DFT-PBEsol predicts that the (001) surface of Pb2CdS3 (Cmcm) (5.8 Å film) has a calculated smallest direct gap of 1.712 eV.

OFR2 predicts that a 2D slab of InS (indium(II) sulfide) (R-3m) (4 layers) has a calculated band gap of 1.22 eV. As measured, bulk InS (Pnnm) has a band gap of 1.9 eV (single crystal, 300 K, optical measurements).